Computed values

HSE06 run on CuPt-type InGaAs2 finished: computed band-gap energy = 0.51 eV; vs lab value: Ga0.5In0.5As (alloy, F-43m): band gap = 0.72 eV (polycrystal, 300 K, direct, n = 5e16 to 2.5e18 cm-3, photoconductivity)
HSEsol run on PtSe2, sheet, -0.5% uniaxial strain in its plane, at right angles to a shortest lattice vector finished: computed band-gap energy = 1.88 eV
PBE0 run on monoclinic HfGeO4 in C2/m, #12 finished: computed band-gap energy = 6.18 eV
HSE06 run on cubic MgO in Fm-3m, #225, +1.5% uniaxial strain along [110] finished: computed band-gap energy = 6.03 eV; vs lab value: unstrained MgO (Fm-3m): band gap = 7.83 eV
LDA run on monoclinic Hf5C5O2 in C2/m, #12, on the lattice of Hf5N5O2 finished: computed band-gap energy = 0.00 eV
HSE06 run on orthorhombic InGa2Al2P5 in Imm2, #44, -3.6% biaxial strain in the (010) plane, other dimensions held finished: computed band-gap energy = 1.75 eV
PBE+D3(BJ) run on monoclinic Bi2Sb2Se3Te3 in Pm, #6, +1.5% shear strain between [100] and [010] finished: computed band-gap energy = 0.19 eV
PBEsol run on 10H-ZnS, -3% uniaxial strain along [1-100] finished: computed band-gap energy = 2.01 eV; vs lab value: unstrained ZnS (cubic, F-43m): band gap = 3.8 eV (single crystal)
B3LYP run on matlockite-type SrFCl in P4/nmm finished: computed band-gap energy = 7.71 eV
PBE run on trigonal YLuAl2O6 in P-3m1, #164, +2% biaxial strain in the (0001) plane finished: computed band-gap energy = 3.53 eV
HSEsol run on NaMnAs in P4/nmm finished: computed band-gap energy = 1.51 eV
PBE run on tetragonal BaMgBiCl in P4/nmm, #129 finished: computed band-gap energy = 0.00 eV
HSE06@PBE run on rhombohedral ZrSi2N4 in R3m, #160, +3.6% biaxial strain in the (0001) plane, other dimensions held finished: computed band-gap energy = 3.11 eV
PBEsol run on hexagonal K5AgS3 in P-62m, #189 finished: computed band-gap energy = 1.14 eV
LDA run on zinc-blende CdTe in F-43m finished: computed band-gap energy = 0.68 eV; vs lab value: band gap = 1.49 eV (300 K)
PBE0@PBE run on monoclinic LaTa3O9 in C2/m, #12, +2% uniaxial strain along [010] finished: computed band-gap energy = 4.79 eV; vs lab value: unstrained LaTa3O9 (perovskite): band gap = 3.87 eV
mBJ run on orthorhombic SnGeSi2O8 in Pmmm, #47 finished: computed band-gap energy = 3.42 eV
HSE06 run on cubic CuCo4InS8 in F-43m, #216, at 4 GPa finished: computed band-gap energy = 1.41 eV
rSCAN run on orthorhombic IrNiSi2 in Pmn21, #31 finished: computed band-gap energy = 0.00 eV
PBEsol run on monoclinic LuTa3O9 in P21/m, #11, -0.75% biaxial strain in the (100) plane finished: computed band-gap energy = 3.48 eV
PBE+D3(BJ) run on trigonal MgCdPI in P3m1, #156, -0.5% biaxial strain in the (0001) plane finished: computed band-gap energy = 0.46 eV
PBEsol run on hexagonal Ti3C2Ge in P63/mmc, #194, at 4.5 GPa finished: computed band-gap energy = 0.00 eV; vs lab value: Ti3C2Ge (MAX phase, P63/mmc) at ambient pressure: band gap = 0 eV (a metal, no gap)
vdW-DF-cx run on tetragonal NbP2 in I4/mmm, #139 finished: computed band-gap energy = 0.00 eV
GW (G0W0 from PBE) run on trigonal Ga3P2As in P3m1, #156, +0.8% biaxial strain in the (0001) plane finished: computed band-gap energy = 1.68 eV
PBE0 run on anatase (TiO2) finished: computed band-gap energy = 4.29 eV; vs lab value: band gap = 3.21 eV (anatase, indirect)
PBEsol run on cubic WNb in Pm-3m, #221, on the lattice of WMo finished: computed band-gap energy = 0.00 eV
GW (G0W0 from PBE) run on monoclinic SnGeSeTe in Pm, #6, at 1.5 GPa finished: computed band-gap energy = 0.19 eV
PBE run on Cs2ReCl6 in Fm-3m finished: computed band-gap energy = 1.14 eV
GW (G0W0 from PBE) run on trigonal YScInN3 in P3m1, #156, -3% uniaxial strain along [0001], other dimensions held finished: computed band-gap energy = 2.00 eV
WC run on WC-type NbN in P-6m2, +1.2% shear strain between [1-100] and [11-20] finished: computed band-gap energy = 0.00 eV; vs lab value: unstrained NbN (Fm-3m): band gap = 0 eV (a metal, no gap)
LDA (VWN) run on trigonal AgCuPt in P3m1, #156 finished: computed band-gap energy = 0.00 eV
r2SCAN run on triclinic Cd4Si3GeN8 in P1, #1 finished: computed band-gap energy = 1.84 eV